DFT results

r²SCAN gives NaLuSe2 [R-3m] a net spin moment of 0.00 μ_B/atom.
r2SCAN+D4 predicts that trigonal zirconium oxysulfide (ZrOS) [No. 156] has a volume of 17.2 Å3/atom. When ZrOS (P213) is measured, the volume is 15.40 Å³/atom (diffraction).
r²SCAN predicts that orthorhombic Cr$_2$AgSe$_3$Cl [No. 46] has a net spin moment of 0.86 μ_B/atom.
r²SCAN predicts that hexagonal AgYbAs [No. 189] has a shear modulus of 40 GPa and an elastic modulus (E) of 101 GPa.
r²SCAN gives MgMn2B2 [P4/mbm] a formation energy from the elements of -0.08 eV atom⁻¹.
r2SCAN+rVV10 predicts that RbGd2CuSe4 [Cmcm] has a shear modulus of 28 GPa and an elastic modulus (E) of 70 GPa.
r²SCAN gives cubic Hf3N4 [I-43d] a net spin moment of 0.00 μ_B/atom.
PBE+U predicts that orthorhombic Fe$_4$La$_2$Sr$_2$O$_{11}$ [No. 38] has a crystal density of 5.72 g/cm³.